Calculated properties

| Compound | Space group | System | measured | Functional | Result |
|---|---|---|---|---|---|
| Sr-Mg-Zn compound Sr5MgZn2 | Fmmm | - | - | HSE06 | near-Fermi-level density of states (DOS, window half-width ≈ 0.4 eV) 0.918 states/eV per atom |
| lanthanum gold silver silicide La2Au3AgSi4 | P-4m2 | neutral interstitial oxygen, 30-atom supercell, referenced to the pure elements | - | MACE-MPA-0 (machine-learned potential) | defect formation energy -2.9 eV |
| Hf2TaNi | P4/mmm | (110) surface, 13.2 Å film | - | r2SCAN+rVV10 | near-Fermi-level density of states (DOS, window half-width ≈ 0.2 eV) 0.882 states/eV per atom |
| Pb3O4 (lead(II,IV) oxide) | Pbam | - | Pb3O4 (P42/mbc): band gap = 2.1 eV (powder, optical) | DD-PBE0 | calculated largest spacing between adjacent energy levels near the Fermi level 2.076 eV; calculated occupied-unoccupied gap 2.076 eV |